Formula & Symmetry & Case & Method & Remark & Result & experimental value \\
\hline
SrRu2GeAs & I4mm & - & SCAN+rVV10 & - & density of states within about 0.4 eV of the Fermi level 0.445 states/eV per atom & - \\
Y6In2GaP3 & C2/m & - & BLYP & - & calculated band gap 0.0 eV & - \\
MnRu3Ga2 & P-3m1 & on the lattice of MnNi3Ga2 & r²SCAN & without LO-TO splitting & highest zone-center phonon frequency 310 cm⁻¹ & - \\
Mg2PbGePAs3 & P1 & - & HISS & - & transverse speed of sound in a polycrystal 2.487 km/s; elastic Debye temperature 279.9 K & - \\
WSSe & P-3m1 & (0001) plane strained biaxially by -0.8% & rev-vdW-DF2 & - & energy relative to the unstrained cell 2.274 meV/atom; mean in-plane stress, positive in tension -2.109 GPa & - \\
cinnabar-type CdTe & P3121 & - & HSE06 & - & volume 31 Å³ per atom & CdTe (F-43m): volume = 34.01 Å³/atom (diffraction) \\
zinc metatitanate (ZnTiO3) & Cmc21 & -1.5% strain applied along the [010] axis & PBEsol+U & - & calculated smallest direct gap 2.873 eV & unstrained ZnTiO3 (R-3): band gap = 3.06 eV \\
K2GaAlO4 & P2/m & - & PBEsol & - & bulk modulus 124 GPa & - \\
MgNa2SiSe4 & I-42m & - & PBEsol & - & lowest optical phonon at the zone centre (negative if imaginary) 50.36 cm⁻¹; mean electronic relative permittivity 4.502; long-wavelength refractive index (mean over directions) 2.122 & - \\
ZrMnPt & P4/nmm & - & r²SCAN & not the ground state & density 10.58 g/cm³; mean distance to the nearest neighbour 2.784 Å; lattice constant a 3.383 Å; lattice constant c 9.357 Å; mean distance from the Mn site to its 14 nearest neighbours 2.971 Å & - \\
Ba2LuSbO6 & Fm-3m & - & PBEsol & - & volume 14 Å³ per atom & - \\
Ga5AlP6 & P31m & - & HSE06 & - & calculated band gap 2.2 eV & - \\
TiCu3 & Pmmn & -2% uniaxial strain along [010] & r²SCAN & - & longest distance from Ti to its first shell of neighbours 2.640 Å; mean transverse strain 0.703 % & - \\
Sr2SCl2 & R-3m & - & rev-vdW-DF2 & - & bulk modulus 21 GPa & - \\
Pt7Cu & Fm-3m & - & PBEsol & - & resistivity at 300 K 8 μΩ cm & - \\
CSi3 & P-3m1 & - & vdW-DF-C09 & - & calculated band gap 0.0 eV & - \\